According to r2SCAN meta-GGA, the (1 1 0) surface of HfZr3CN3 [P4mm] (9.1 Å film) has a mean nearest-neighbor separation of 2.192 Å, a geometric slab thickness excluding atomic radii of 7.123 Å and a minimum distance between any two atoms of 2.080 Å. At the AM05 level, Mo-site Ru (Ru_Mo) in MoB [C2/c] (1 in 14) (remark: doubtful: it includes the strain energy of another functional's geometry) shows a substitution energy E_sub of 0.94 eV. At the sX-LDA level, the (10-10) surface of ScGaN2 [R-3m] (4.5 Å film) shows a calculated band gap of 0.46 eV. According to DFT-LDA, Li substituting for Pd in PdZn7 [Fm-3m] (1 in 4) (remark: doubtful: it includes the strain energy of another functional's geometry) has a substitution energy E_sub of 1.06 eV. Experiment gives MnTe (P63mc) a work function of 4.2 eV (film, UPS). According to DFT-LDA, the (11-20) surface of wurtzite MnTe (8.9 Å film) (remark: not the ground state) has a WF of 4.81 eV. At the r2SCAN meta-GGA level, Pb-site Sb (Sb_Pb) in PbBrI [Pnma] (1 in 8) shows a cell length a of 9.175 Å, a b of 4.460 Å, a cell parameter along the c axis of 10.88 Å, a mean distance between the dopant and its 8 nearest neighbours of 3.401 Å and a relative change in mean atomic volume of 3.023 %. According to OFR2, Sr4CaCdAl14 [I-42m] has a calculated band gap of 0.00 eV. At the HSE06 hybrid DFT level, Mg-site Sn (Sn_Mg) in MgZr2N3 [Pnma] (1 in 8) (remark: doubtful: it includes the strain energy of another functional's geometry) shows a substitution energy E_sub of 4.53 eV. According to r2SCAN meta-GGA, Ti-site Re (Re_Ti) in hexagonal TiB2 (1 in 8) has a density of electronic states g(E) within roughly 0.4 eV on either side of the Fermi level of 0.238 states/eV per atom. At the r2SCAN meta-GGA level, Mo2Pt4Ni3 [C2/m] shows a volumetric mass density of 15.51 g cm⁻³, a mean nearest-neighbor separation of 2.599 Å, a cell length a of 8.611 Å, a b of 3.788 Å, a cell parameter along the c axis of 7.987 Å and a conventional unit-cell parameter β of 109.3 deg. At the r2SCAN+SOC level, CaLaAgSe3 [P21/m] shows a calculated band gap of 1.21 eV. At the HSEsol level, Ti11PdIr4 [C2] (middle pair) shows a density of electronic states g(E) within roughly 0.4 eV on either side of the Fermi level of 0.770 states/eV per atom.